Computed values

r²SCAN run on Cr4MgGa in P4/nmm, on the lattice of Cr4AlGa (remark: doubtful: the cells may be in different spin or electronic states, so their differences needn't come from the stated change) finished: c33 = 264.4 GPa, c44 = 127.5 GPa
HSE06 run on GeO₃Sn in No. 160 finished: c33 = 147.3 GPa, c44 = 47.22 GPa, Hill-averaged Poisson ratio = 0.306, aggregate compressional wave velocity V_P = 5.777 km/s, speed of sound (shear waves, polycrystal) = 3.055 km/s, elastic-constant Debye temperature T_D = 425.6 K
PBEsol run on IrSn₄ in No. 152 finished: c33 = 172.5 GPa, c44 = 51.93 GPa, Hill-averaged Poisson ratio = 0.295, aggregate compressional wave velocity V_P = 3.935 km/s, speed of sound (shear waves, polycrystal) = 2.122 km/s, elastic-constant Debye temperature T_D = 248.3 K [measured: Debye temperature = 255 K (single crystal, calorimetric, low-temperature specific heat)]
PBEsol run on BaHIS in No. 186 finished: c33 = 27.40 GPa, c44 = 7.52 GPa, Hill-averaged Poisson ratio = 0.352, aggregate compressional wave velocity V_P = 2.663 km/s, speed of sound (shear waves, polycrystal) = 1.274 km/s, elastic-constant Debye temperature T_D = 133.9 K
r²SCAN run on Ni₅Sn₂ in No. 123, constrained to the Pt₅Sn₂ lattice finished: c33 = 54.42 GPa, c44 = 26.61 GPa, Hill-averaged Poisson ratio = 0.174, aggregate compressional wave velocity V_P = 2.867 km/s, speed of sound (shear waves, polycrystal) = 1.801 km/s, elastic-constant Debye temperature T_D = 227.2 K
HSE06 run on BiBr₆CsGe in No. 149 finished: c33 = 10.46 GPa, c44 = 4.16 GPa, Hill-averaged Poisson ratio = 0.348, aggregate compressional wave velocity V_P = 1.998 km/s, speed of sound (shear waves, polycrystal) = 0.964 km/s, elastic-constant Debye temperature T_D = 92.21 K
HSE06 run on Cr₇Mo in No. 139, pressure: 6 GPa finished: c33 = 633.4 GPa, c44 = 128.4 GPa, Hill-averaged Poisson ratio = 0.278, aggregate compressional wave velocity V_P = 8.008 km/s, speed of sound (shear waves, polycrystal) = 4.441 km/s, elastic-constant Debye temperature T_D = 653.0 K
r²SCAN run on AgAs₂K₅ in No. 166 finished: c33 = 49.55 GPa, c44 = 3.97 GPa, Hill-averaged Poisson ratio = 0.319, aggregate compressional wave velocity V_P = 3.249 km/s, speed of sound (shear waves, polycrystal) = 1.675 km/s, elastic-constant Debye temperature T_D = 175.4 K
r²SCAN run on Br₃CdNa in No. 148 finished: c33 = 34.48 GPa, c44 = 9.41 GPa, Hill-averaged Poisson ratio = 0.339, aggregate compressional wave velocity V_P = 2.968 km/s, speed of sound (shear waves, polycrystal) = 1.464 km/s, elastic-constant Debye temperature T_D = 158.9 K
r²SCAN run on FeGa₃Rh₂ in No. 123 finished: c33 = 338.8 GPa, c44 = 103.8 GPa, Hill-averaged Poisson ratio = 0.296, aggregate compressional wave velocity V_P = 5.836 km/s, speed of sound (shear waves, polycrystal) = 3.141 km/s, elastic-constant Debye temperature T_D = 445.7 K
HSE06 run on La₂O₆SnSr in No. 148 finished: c33 = 150.6 GPa, c44 = 40.85 GPa, Hill-averaged Poisson ratio = 0.278, aggregate compressional wave velocity V_P = 5.203 km/s, speed of sound (shear waves, polycrystal) = 2.886 km/s, elastic-constant Debye temperature T_D = 382.4 K
SG4 run on Nb₃Si₂ in No. 127 finished: c33 = 307.3 GPa, c44 = 142.5 GPa, Hill-averaged Poisson ratio = 0.253, aggregate compressional wave velocity V_P = 7.206 km/s, speed of sound (shear waves, polycrystal) = 4.141 km/s, elastic-constant Debye temperature T_D = 548.4 K
LDA run on Bi₂Cd₂Sr in No. 164 finished: c33 = 63.91 GPa, c44 = 6.88 GPa, Hill-averaged Poisson ratio = 0.364, aggregate compressional wave velocity V_P = 2.779 km/s, speed of sound (shear waves, polycrystal) = 1.284 km/s, elastic-constant Debye temperature T_D = 138.0 K
r²SCAN run on kesterite Ag₂S₄SiZn finished: c33 = 79.22 GPa, c44 = 24.75 GPa, Hill-averaged Poisson ratio = 0.365, aggregate compressional wave velocity V_P = 4.686 km/s, speed of sound (shear waves, polycrystal) = 2.159 km/s, elastic-constant Debye temperature T_D = 263.3 K
PBEsol run on IrSr₃ in No. 182 finished: c33 = 43.47 GPa, c44 = 14.62 GPa, Hill-averaged Poisson ratio = 0.266, aggregate compressional wave velocity V_P = 2.884 km/s, speed of sound (shear waves, polycrystal) = 1.627 km/s, elastic-constant Debye temperature T_D = 159.4 K
r²SCAN run on MoPd₅Si₄ in No. 123 finished: c33 = 223.9 GPa, c44 = 39.76 GPa, Hill-averaged Poisson ratio = 0.407, aggregate compressional wave velocity V_P = 5.202 km/s, speed of sound (shear waves, polycrystal) = 2.056 km/s, elastic-constant Debye temperature T_D = 287.2 K
HSE06 run on In₄IrPt₃Sr₂ in No. 115 finished: c33 = 128.5 GPa, c44 = 19.59 GPa, Hill-averaged Poisson ratio = 0.390, aggregate compressional wave velocity V_P = 3.425 km/s, speed of sound (shear waves, polycrystal) = 1.457 km/s, elastic-constant Debye temperature T_D = 172.4 K
rVV10 run on CS₂ in No. 136 finished: c33 = 11.26 GPa, c44 = 3.30 GPa
PBEsol run on KNi₂Te₂ in No. 139 finished: c33 = 36.20 GPa, c44 = 13.46 GPa, Hill-averaged Poisson ratio = 0.369, aggregate compressional wave velocity V_P = 2.967 km/s, speed of sound (shear waves, polycrystal) = 1.353 km/s, elastic-constant Debye temperature T_D = 159.8 K
HSE06 run on AlC₂OTi₄ in No. 187, constrained to the Ti₄GaC₂O lattice finished: c33 = 394.0 GPa, c44 = 136.2 GPa, Hill-averaged Poisson ratio = 0.192, aggregate compressional wave velocity V_P = 9.235 km/s, speed of sound (shear waves, polycrystal) = 5.703 km/s, elastic-constant Debye temperature T_D = 827.3 K
r²SCAN run on CuLaP in No. 194, constrained to the LaPdP lattice finished: c33 = 102.7 GPa, c44 = 53.38 GPa, Hill-averaged Poisson ratio = 0.261, aggregate compressional wave velocity V_P = 4.640 km/s, speed of sound (shear waves, polycrystal) = 2.639 km/s, elastic-constant Debye temperature T_D = 316.1 K
r²SCAN run on IrPtNi2Al4 in I4mm finished: c33 = 223.5 GPa, c44 = 120.3 GPa, Hill-averaged Poisson ratio = 0.352, aggregate compressional wave velocity V_P = 5.381 km/s, speed of sound (shear waves, polycrystal) = 2.573 km/s, elastic-constant Debye temperature T_D = 366.5 K
r²SCAN run on Cu₈Ga in No. 139 finished: c33 = 189.1 GPa, c44 = 82.69 GPa, Hill-averaged Poisson ratio = 0.356, aggregate compressional wave velocity V_P = 4.959 km/s, speed of sound (shear waves, polycrystal) = 2.341 km/s, elastic-constant Debye temperature T_D = 345.0 K
PBEsol run on AgHfW in No. 129 finished: c33 = 215.3 GPa, c44 = 87.29 GPa, Hill-averaged Poisson ratio = 0.314, aggregate compressional wave velocity V_P = 4.319 km/s, speed of sound (shear waves, polycrystal) = 2.248 km/s, elastic-constant Debye temperature T_D = 288.5 K
r²SCAN run on Al₂GeMgO₆ in No. 146 finished: c33 = 420.5 GPa, c44 = 125.8 GPa, Hill-averaged Poisson ratio = 0.248, aggregate compressional wave velocity V_P = 9.491 km/s, speed of sound (shear waves, polycrystal) = 5.492 km/s, elastic-constant Debye temperature T_D = 871.9 K
rev-vdW-DF2 run on Ga₆SSe₅ in No. 156 finished: c33 = 32.18 GPa, c44 = 9.63 GPa, Hill-averaged Poisson ratio = 0.243, directional harmonic mean hole mass ⟨1/m_h*⟩⁻¹ = 0.241 m_0
PBEsol run on Al₃Nb₂Ni in No. 166 finished: c33 = 317.5 GPa, c44 = 110.3 GPa, Hill-averaged Poisson ratio = 0.227, aggregate compressional wave velocity V_P = 7.194 km/s, speed of sound (shear waves, polycrystal) = 4.277 km/s, elastic-constant Debye temperature T_D = 576.5 K
PBEsol run on CdLaPSe in No. 166, constrained to the LaCdPS lattice finished: c33 = 101.0 GPa, c44 = 32.41 GPa, Hill-averaged Poisson ratio = 0.339, aggregate compressional wave velocity V_P = 4.218 km/s, speed of sound (shear waves, polycrystal) = 2.082 km/s, elastic-constant Debye temperature T_D = 241.3 K
PBEsol run on Ti2MnPt2CuGa2 in P-4m2 finished: c33 = 215.6 GPa, c44 = 95.43 GPa, Hill-averaged Poisson ratio = 0.364, aggregate compressional wave velocity V_P = 4.926 km/s, speed of sound (shear waves, polycrystal) = 2.280 km/s, elastic-constant Debye temperature T_D = 318.7 K
HSE06 run on Cu₃Pt₂ in No. 139 finished: c33 = 168.6 GPa, c44 = 99.82 GPa, Hill-averaged Poisson ratio = 0.373, aggregate compressional wave velocity V_P = 4.060 km/s, speed of sound (shear waves, polycrystal) = 1.825 km/s, elastic-constant Debye temperature T_D = 259.0 K
r²SCAN run on F₆GaLu in No. 148 finished: c33 = 79.73 GPa, c44 = 47.25 GPa, aggregate compressional wave velocity V_P = 3.299 km/s, speed of sound (shear waves, polycrystal) = 2.331 km/s, elastic-constant Debye temperature T_D = 310.6 K
PBEsol run on AlRh₄Sc₂Zn in No. 123 finished: c33 = 279.0 GPa, c44 = 84.39 GPa, Hill-averaged Poisson ratio = 0.300, aggregate compressional wave velocity V_P = 5.798 km/s, speed of sound (shear waves, polycrystal) = 3.096 km/s, elastic-constant Debye temperature T_D = 421.9 K